DFT results

Within HSE06@PBE, WSeS [P-3m1] is found to have a calculated band gap Eg of 1.30 eV. Experiment gives WSeS (P3m1) an optical gap of 1.89 eV (film, 1 layer, 4 K, reflectance contrast and photoluminescence). Within GGA-PBE, CO2 [P6222] is found to have a calculated band gap Eg of 6.04 eV. PbCdI₄ [P3m1] was studied in optB88-vdW+U, where its calculated band gap Eg equals 1.84 eV. double perovskite Ba₂ScNbO₆ was studied in LDA, where its calculated band gap Eg equals 2.69 eV. Within HSEsol, spinel CdIn2O4 [Fd-3m] is found to have a calculated band gap Eg of 2.23 eV. Within r²SCAN, ZnCr2O4 [I41/amd] is found to have a calculated band gap Eg of 2.29 eV. GeSiO₄ [Cmmm] (in the unit cell of HfSiO₄) was studied in r²SCAN, where its calculated band gap Eg equals 1.95 eV. Within HSE, La2AlTaO7 [Cmmm] is found to have a calculated band gap Eg of 1.95 eV. CdZnSc₄O₈ [F4̄3m] ([110]–[001] shear strain: +1.5%) was studied in r²SCAN, where its calculated band gap Eg equals 3.60 eV. Within RPBE, MnCuTe₂ [P3̄m1] is found to have a calculated band gap Eg of 0.00 eV. Within optB88-vdW, HgZn3Se2Te2 [Pmm2] (+1% biaxial strain in the (001) plane, other dimensions held) is found to have a calculated band gap Eg of 0.32 eV. Ge2SbGaTe5 [P3m1] (+2.4% biaxial strain in the (0001) plane) was studied in r²SCAN, where its calculated band gap Eg equals 0.00 eV. Within GGA-PBE, TaW₃GeSi₇ [Cm] (under uniaxial strain of +3% in the [010] direction) is found to have a calculated band gap Eg of 0.00 eV. Within PBE+D3(BJ), hexagonal lanthanum oxide [P3̄m1] is found to have a calculated band gap Eg of 3.89 eV. When La2O3 (P-3m1) is measured, the band gap is 5.4 eV. Within PBE0@PBE, ZrO2 [P42/nmc] (+2% uniaxial strain along [110]) is found to have a calculated band gap Eg of 6.61 eV. Experimentally, unstrained ZrO2 (tetragonal, P42/nmc) has a band gap of 5.8 eV. wurtzite aluminum nitride (biaxial ε∥ = +0.8%, (112̄0) plane) was studied in GGA-PBE, where its calculated band gap Eg equals 4.12 eV. In the lab, unstrained AlN (wurtzite, P63mc) shows a band gap of 6.2 eV (298 K). Within GGA-PBE, GaAl2N3 [Cm] (Cm order with 50% unlike pairs) is found to have a calculated band gap Eg of 3.20 eV. Experiment gives GaAl2N3 (alloy, P63mc) a band gap of 4.87 eV (film, optical transmittance and reflectance). Within r2SCAN+rVV10, BiSb₃Se₃Te₃ [R3m] is found to have a calculated band gap Eg of 0.30 eV. Within PBE0, CuTaS₃ [Pnma] (biaxial ε∥ = +1.2%, (001) plane) is found to have a calculated band gap Eg of 1.90 eV. In the lab, unstrained CuTaS3 (Pnma) shows a band gap of 1.24 eV (photoluminescence). Within HSE06@PBE, BaCaF₄ [R3̄m] (in the unit cell of SrCaF₄) is found to have a calculated band gap Eg of 9.22 eV. Nb₃Mo₃PtAl [R3] was studied in RPBE+SOC, where its calculated band gap Eg equals 0.00 eV. HfNbN₂ [I4₁/amd] was studied in GGA-PBE, where its calculated band gap Eg equals 0.00 eV. KLaCrO₃ [C2] (+2.4% biaxial strain parallel to (001), zero out-of-plane strain) was studied in GGA-PBEsol, where its calculated band gap Eg equals 0.20 eV. Within GGA-PBE, an isolated sheet of BiSbSTe₂ (-1% equibiaxial in-plane strain) is found to have a calculated band gap Eg of 0.85 eV. CoNi₂Si₆ [Immm] (biaxial ε∥ = +1.5%, (001) plane) was studied in GGA-PBE, where its calculated band gap Eg equals 0.00 eV. Within LAK, an isolated sheet of GeSSe is found to have a calculated band gap Eg of 0.74 eV. Ti₅CoSb₂ [I4/mcm] (biaxial ε∥ = -3%, (100) plane) was studied in GGA-PBE, where its calculated band gap Eg equals 0.00 eV. zinc-blende ZnS [F4̄3m] (under uniaxial strain of -1.6% in the [001] direction) was studied in PBE0@PBE, where its calculated band gap Eg equals 3.87 eV. Experiment gives unstrained ZnS (zincblende, F-43m) a band gap of 3.68 eV (300 K). Within HSE, cubic cadmium telluride is found to have a calculated band gap Eg of 1.17 eV. Experiment gives it a band gap of 1.56 eV (zincblende, 300 K). Within GGA-PBEsol, In₂YAlN₄ [P3m1] is found to have a calculated band gap Eg of 0.78 eV. B6N5P [Cm] (-1% biaxial strain in the (010) plane) was studied in HSE06@PBE, where its calculated band gap Eg equals 2.43 eV. Zn₈Se₇Te [R3m] (uniaxial [0001] strain of +1.5%, laterally clamped) was studied in LDA, where its calculated band gap Eg equals 0.31 eV.